Task: estimate the HSE result for Cu2GeSe3 (copper germanium selenide) (Cmc2_1, #36).
Answer: formation energy -0.35 eV atom⁻¹
As measured, Cu2GeSe3 (Cc) has a formation enthalpy of -170 kJ/mol (at 298 K, by electromotive force measurements).

Task: estimate the optB88-vdW result for cadmoselite (cadmium(II) selenide) (-1.2% uniaxial deformation along [1-100]).
Answer: harmonic average of the effective mass of holes over crystal directions 0.150 m_0, strain energy Es 0.488 meV atom⁻¹ and longitudinal stress in uniaxial tension (+) or compression (−) -0.419 GPa
Experimentally, unstrained CdSe (P63mc) has a hole mass of 0.6 m_e (density-of-states).

Q: What does HSE give for RaAg2SiS4 (I222) (+2.4% shear strain between [010] and [001])?
A: The computed lowest direct band-gap energy E_dir is 2.733 eV, the harmonic average of the effective mass of holes over crystal directions is 0.512 m_0, the strain energy Es is 0.424 meV atom⁻¹ and the stress in shear is 0.450 GPa.

Q: What does GGA-PBEsol give for Al2GaIn3Sb6 (Pmm2, #25)?
A: The formation energy is -0.08 eV atom⁻¹.

Task: estimate the HSE result for Ag6Ge2O7 (P2_1, #4).
Answer: a 5.494 Å, cell parameter along the b axis 9.982 Å, cell parameter along the c axis 16.50 Å, density 6.640 g/cc, mean distance to the closest neighbouring atom 1.935 Å and lattice angle β of the conventional cell 90.29 degrees
Experimentally, Ag6Ge2O7 (P21) has a = 5.371, b = 9.983, c = 16.225 Å (crystal structure determination, on the paper's own axes).

Task: estimate the GGA-PBEsol result for Sc2La4O (I4/mmm, #139).
Answer: lowest zone-center optical phonon frequency (negative if imaginary) 56.09 cm^-1

Q: What does r²SCAN give for AlScN2 (C2/m, #12) (constrained to the InAlN2 lattice)?
A: The electron band mass is 0.42 m_0.

Q: What does HSE give for Fe6O (P-31m, #162)?
A: The density of states N(E) averaged over approximately EF ± 0.2 eV is 0.346 states/eV per atom, the spin polarization ratio near the Fermi energy is -53.96 % and the highest spin moment of any atom is 3.111 μB.

Q: What does MACE-MPA-0 (machine-learned potential) give for CuCoPtTi (Pmmm, #47)?
A: The volume per atom is 13.3 A^3/atom.

Task: estimate the LDA result for NiCo3 (P-6m2, #187).
Answer: density of states N(E) averaged over approximately EF ± 0.2 eV 1.007 states/eV per atom, avg. Fermi velocity vF 2.920 10⁵ m/s, spin polarization ratio near the Fermi energy -59.24 % and highest spin moment of any atom 1.517 μB

Task: estimate the SevenNet-l3i5 (machine-learned potential) result for Pb4CdS3Se2 (R3m).
Answer: formation energy -0.53 eV atom⁻¹

Task: estimate the HSE result for chalcopyrite magnesium germanium diphosphide (+3% biaxial strain parallel to (001)).
Answer: strong-absorption onset (α = 10 μm⁻¹) 2.970 eV, reflectance at 589 nm 26.22 %, refractive index at 589 nm 3.099, extinction coefficient k at 589 nm 0.000, refractive index at 193 nm 2.080 and extinction coefficient k at 193 nm 2.556

Task: estimate the r2SCAN+rVV10 result for Mo8Cr2Ta (C2/m, #12) (constrained to the TaW2Mo8 lattice).
Answer: computed band gap 0.00 eV

Task: estimate the r²SCAN result for Zr3Ti2VCu2 (C2) (on the lattice of Zr3Ti2VPd2).
Answer: density of states N(E) averaged over approximately EF ± 0.2 eV 0.977 states/eV per atom, spin polarization ratio near the Fermi energy -17.59 % and highest spin moment of any atom 1.950 μB

Task: estimate the HSE result for Pd4NbTa (Cmmm, #65).
Answer: lowest zone-center optical phonon frequency (negative if imaginary) 31.65 cm^-1

Task: estimate the HSE result for Mg2Pt4B (Cmmm) (at 12 GPa).
Answer: density of states N(E) averaged over approximately EF ± 0.2 eV 0.217 states/eV per atom

Task: estimate the r2SCAN50 result for LaCmBr3Cl3 (P-6, #174) (-1.5% uniaxial deformation along [11-20]).
Answer: magnetic moment 0.88 Bohr magnetons per atom

Task: estimate the DSH result for C6H8B2Te4 (P-1, #2) (P = 0.5 GPa).
Answer: computed lowest direct band-gap energy E_dir 2.896 eV

Q: What does TASK give for Be2CdMgTe4 (P3m1, #156) (remark: doubtful)?
A: The electron band mass is 0.27 m_0.

Q: What does GGA-PBEsol give for Mg4Pt3Cd (P4/mmm)?
A: The volume per atom is 16.3 A^3/atom.

Task: estimate the SevenNet-l3i5+D3(BJ) (machine-learned potential) result for CaSnSb2O8 (C2/m).
Answer: Voigt–Reuss–Hill shear modulus 72.77 GPa, modulus of elasticity (Hill average) 189.6 GPa, Poisson's ratio (Hill) 0.302, polycrystalline P-wave velocity 6.670 km/s, polycrystalline shear wave velocity 3.550 km/s and θD^el 506.0 K

Q: What does r2SCAN+D3(BJ) give for Pt2Zr2Se5Te3 (P3m1, #156) (+2.4% biaxial strain in (0001), no Poisson relaxation)?
A: The computed band gap is 0.00 eV.

Task: estimate the GGA-PBEsol result for In2PtCe (Cmcm, #63).
Answer: volume per atom 22.0 A^3/atom

Task: estimate the HSE result for InNiTlF6 (P312, #149) (constrained to the TlNiGaF6 lattice) (remark: doubtful: the k-points may have missed a band edge, or a crossing of bands).
Answer: computed band gap 4.91 eV

Task: estimate the QSGW result for N (elemental nitrogen) (Cmcm, #63) (P = 4.5 GPa).
Answer: computed lowest direct band-gap energy E_dir 13.29 eV
When N2 (Pa-3) is measured, the optical gap is 8.5 eV (film, 6 K, VUV absorption).

Task: estimate the GGA-PBEsol result for MnY2S4 (Cmc2_1, #36) (alternating spin-up and spin-down (001) planes) (remark: doubtful: the gap is so narrow that the bands may be crossed or inverted).
Answer: computed band gap 0.06 eV

Task: estimate the r²SCAN result for Ba2Sb3AsP2 (P1, #1).
Answer: computed band gap 0.27 eV

Task: estimate the WC result for Pb4Hg3S6Se (R3m) (remark: doubtful: it includes the strain energy of another functional's geometry).
Answer: formation energy -0.31 eV atom⁻¹

Task: estimate the r²SCAN result for HfAg2Cs2S4 (C222, #21).
Answer: volume per atom 29.4 A^3/atom

Q: What does SevenNet-l3i5 (machine-learned potential) give for Ga3B3As4Sb2 (P3m1, #156)?
A: The volume per atom is 19.7 A^3/atom.

Q: What does vdW-DF-C09 give for AlCoGe (Pnma, #62)?
A: The density of states N(E) averaged over approximately EF ± 0.4 eV is 0.527 states/eV per atom.

Q: What does optB88-vdW give for CCl3F3Si (C2/m, #12)?
A: The lowest zone-center optical phonon frequency (negative if imaginary) is 31.82 cm^-1.